We ran HSE06 on rhombohedral In3GaAl4O12 (No. 146) (at 20 GPa) and found that its calculated VBM–CBM gap is 4.91 eV.

When tetragonal ordered Hf0.5Zr0.5O2 (No. 115) (+1.5% biaxial (001) strain at constant perpendicular cell length) is calculated with TPSS, the calculated smallest direct gap is 4.341 eV.

When monoclinic ordered PtGe0.25Si0.75 (No. 6) is calculated with LDA, the mean bond length between the Pt site and its 10 nearest neighbours is 2.669 angstrom.

When hexagonal BaSrMn2O6 (No. 187) is calculated with rSCAN (remark: not the ground state), the magnetic moment per atom is 0.60 μB per atom.

We ran LDA on rhombohedral VMn3O8 (No. 166) (+1.5% [11-20] uniaxial strain) and found that its electronic DOS in a window of about ±0.4 eV centered on the Fermi energy is 0.356 states/eV per atom and its largest local spin magnetic moment μ_spin is 2.728 μ_B.

We ran PBE+D3(BJ) on rhombohedral AlB5N6 (No. 155) (+1.6% [11-20] uniaxial strain) and found that its lattice parameter a is 4.528 angstrom, its unit cell dimension c is 19.29 angstrom, its density is 2.377 g/cm^3, its mean nearest-neighbour (NN) spacing is 1.490 angstrom, its minimum distance from B to its nearest neighbors is 1.415 angstrom and its longest B–neighbour distance in the first coordination sphere is 1.532 angstrom.

When cubic Cs2PdF6 (No. 225) (+1% [111] uniaxial strain) is calculated with PET-OMAD-S (machine-learned potential), the V/N is 20.2 Å^3/atom. As measured, unstrained Cs2PdF6 (Fm-3m) has a volume of 20.25 Å³/atom (diffraction).

We ran PET-OMAD-S+D3(BJ) (machine-learned potential) on cubic SrHfO3 and found that its lowest Γ-point phonon frequency excluding acoustic modes (imaginary reported as negative) is -45.45 cm-1.